Computed values

Q: What does r²SCAN, corrected for spin-orbit coupling give for Cs₂Hg₃S₄ (cesium mercury sulfide) (Ibam, no. 72)?
A: The theoretical electronic band gap is 2.25 eV.
In experiments on it, the band gap is 2.81 eV (direct).

Q: What does HSEsol give for zinc monoarsenide (Pbca, no. 61)?
A: The theoretical electronic band gap is 0.87 eV.
Experimentally, it has a band gap of 0.9 eV (diffuse reflectance).

Q: What does r²SCANh give for H3 O6 Rb1 Se2 (P2₁2₁2₁, no. 19) (r2SCAN-optimized structure)?
A: The theoretical electronic band gap is 5.42 eV.
In the lab, it shows an optical gap of 4.84 eV (single crystal, 293 K, optical absorption edge).

Task: estimate the DFT-HSE06 result for SrB6 (Pm-3m).
Answer: theoretical electronic band gap 0.45 eV
As measured, it has a band gap of 1.0 eV (cubic hexaboride (CaB6 type), 20 K, ARPES).

Q: What does MS2 give for K₂Sn₂S₅ (potassium tin sulfide) (C2/c, no. 15)?
A: The theoretical electronic band gap is 1.82 eV.
In experiments on K2Sn2S5 (C2/c), the band gap is 2.36 eV (monoclinic).

Q: What does DFT-PBEsol give for pyrophanite (MnTiO3) (R-3)?
A: The theoretical electronic band gap is 1.12 eV.

Q: What does an optimally tuned hybrid with spin-orbit coupling give for wurtz-stannite copper zinc silicon sulfide (r2SCAN-optimized structure)?
A: The theoretical electronic band gap is 2.95 eV.
Experimentally, Cu2ZnSiS4 (Pmn21) has a band gap of 2.94 eV (orthorhombic, wurtzite-derived).

Task: estimate the r²SCANh result for hemimorphite (Zn₄Si₂O₇(OH)₂·H₂O).
Answer: theoretical electronic band gap 4.85 eV

Task: estimate the PBE0 result for Tl₂CdSnSe₄ (thallium cadmium tin selenide) (I4̄2m, no. 121).
Answer: theoretical electronic band gap 1.88 eV
Experimentally, it has a band gap of 1.32 eV (300 K, optical absorption).

Task: estimate the DFT-HSE06 result for GaF3 (R-3c) (on the r2SCAN structure).
Answer: theoretical electronic band gap 7.75 eV
Measurements on it find a band gap of 9.8 eV.

Q: What does B3LYP give for Zn₂In₂S₅ (zinc indium sulfide) (R3m, no. 160) (geometry from r2SCAN plus rVV10 nonlocal correlation)?
A: The theoretical electronic band gap is 1.11 eV.
In experiments on it, the band gap is 2.7 eV (IIIa, 300 K, direct, E perpendicular to c, absorption).

Task: estimate the AM05 result for BaLa₂In₂Se₇ (barium lanthanum indium selenide) (Pbam, no. 55).
Answer: theoretical electronic band gap 0.70 eV

Task: estimate the SCAN result for Cs1 O6 Sc1 Se2 (Pnma, no. 62).
Answer: theoretical electronic band gap 4.73 eV
When it is measured, the optical gap is 5.2 eV (298 K, UV-vis diffuse reflectance).

Task: estimate the rev-vdW-DF2 result for ICl (P21/c).
Answer: theoretical electronic band gap 1.53 eV

Q: What does PBE+D3 give for zircon-type gadolinium vanadate?
A: The theoretical electronic band gap is 2.97 eV.

Task: estimate the DFT-HSE06 result for cotunnite (PbCl2) (Pnma).
Answer: theoretical electronic band gap 4.79 eV
Experiment gives it a band gap of 4.86 eV (orthorhombic, 5 K, from n=1 and n=2 excitons, assumed hydrogenic, exciton series).

Task: estimate the r²SCAN0 result for zinc-blende magnesium sulphide (r2SCAN-optimized structure).
Answer: theoretical electronic band gap 5.60 eV

Q: What does r²SCANh give for B10 Ba2 O17 (P1̄, no. 2) (r2SCAN-optimized structure)?
A: The theoretical electronic band gap is 7.36 eV.

Task: estimate the r²SCAN0 result for Cs5P5Se12 (P-4).
Answer: theoretical electronic band gap 3.20 eV
In experiments on Cs5P5Se12 (P-4), the optical gap is 2.17 eV (approximate absorption edge).

Q: What does CAM-B3LYP give for alpha-iron tetraphosphide (r2SCAN-optimized structure)?
A: The theoretical electronic band gap is 4.82 eV.
In the lab, FeP4 (P21/c) shows a band gap of 0.32 eV (monoclinic, 300 K, thermal gap, twice the resistivity activation energy, resistivity vs temperature).

Q: What does DD-RSH-CAM with spin-orbit coupling give for orthorhombic molybdenum(VI) oxide (geometry from r2SCAN plus rVV10 nonlocal correlation)?
A: The theoretical electronic band gap is 4.17 eV.
Experiment gives it a band gap of 2.9 eV (direct).

Task: estimate the HISS result for β-gallium(III) oxide (C2/m, no. 12) (r2SCAN-optimized structure).
Answer: theoretical electronic band gap 5.34 eV
When it is measured, the band gap is 4.7 eV (beta (monoclinic), XPS O 1s energy loss).

Task: estimate the DFT-HSE06 result for arsenic(III) iodide (R3̄, no. 148) (geometry from r2SCAN plus rVV10 nonlocal correlation).
Answer: theoretical electronic band gap 2.82 eV
Measurements on it find a band gap of 2.54 eV (single crystal, linear extrapolation to 0 K).

Q: What does DD-r²SCANH give for zinc-blende aluminium phosphide (r2SCAN-optimized structure)?
A: The theoretical electronic band gap is 2.59 eV.
As measured, AlP (F-43m) has a band gap of 2.45 eV (300 K, indirect).